When Te (C2/m) is calculated with PBE, the mean Fermi velocity is 8.678 10⁵ m/s and the energy relative to the P3221 structure is 26.41 meV/atom.
When CuSe3 (P4/mmm) is calculated with PBEsol, the mean Fermi velocity is 11.78 10⁵ m/s.
We ran PBE+D3 on Hg (P6/mmm) (+1.6% strain along [0001], no Poisson relaxation) and found that its mean Fermi velocity is 9.884 10⁵ m/s.
When PdCo (Pm-3m) is calculated with PBE (remark: doubtful), the mean Fermi velocity is 2.396 10⁵ m/s.
We ran LDA on CeSb (Fm-3m) (+1% biaxial strain in the (001) plane) and found that its mean Fermi velocity is 0.786 10⁵ m/s and its largest spin moment on one atom is 1.142 μB. When unstrained CeSb (magnetically ordered phases, Fm-3m) is measured, the ordered moment is 2 μB (for Ce, quoted from earlier experiments).
We ran LDA on AuCu3-type Pb3La (biaxial ε∥ = +1%, (001) plane) (remark: doubtful) and found that its mean Fermi velocity is 5.223 10⁵ m/s.
When FeCo (R-3m) is calculated with PBEsol, the mean Fermi velocity is 2.676 10⁵ m/s, the largest spin moment on one atom is 2.237 μB, the Drude plasma energy (mean over directions) is 6.005 eV, the Drude plasma energy (in the basal plane) is 6.158 eV, the Drude plasma energy (along c) is 5.687 eV and the resistivity times mean free path, ρλ (along c) is 6.706 10⁻¹⁶ Ω m². When FeCo (Pm-3m) is measured, the ordered moment is 2.8 μB (for Fe, ordered alloy, approximate, neutron diffraction and magnetization).
When GaAgO2 (R3m) is calculated with PW91, the mean Fermi velocity is 1.282 10⁵ m/s.